First-principles data

compound & space group & functional & result & experiment \\
\hline
AgFeLiNbO$_{5}$ & Pca2$_{1}$ & r²SCAN & crystal density 5.20 g/cc; ΔE vs. competing phases 51 meV/atom; E$_{coh}$ 5.30 eV per atom & - \\
C$_{4}$Co$_{4}$Cu & I4/m & r²SCAN & mean atomic volume 10.0 A^3/atom & - \\
B$_{4}$CdHf$_{3}$ & R$\bar{3}$m & r²SCAN & calculated E$_{g}$ 0.00 eV & - \\
F$_{3}$Fe & P6$_{3}$/m & r2SCAN+U & mean atomic volume 13.3 A^3/atom & F3Fe (R-3c): volume 12.98 Å³/atom (diffraction) \\